[GFN1-xTB (tight binding)] 6H-SiC (space group P6_3mc, hexagonal): volume = 11 Å³/atom; vs expt.: volume 10.36 Å³/atom (6-layer polytype, diffraction)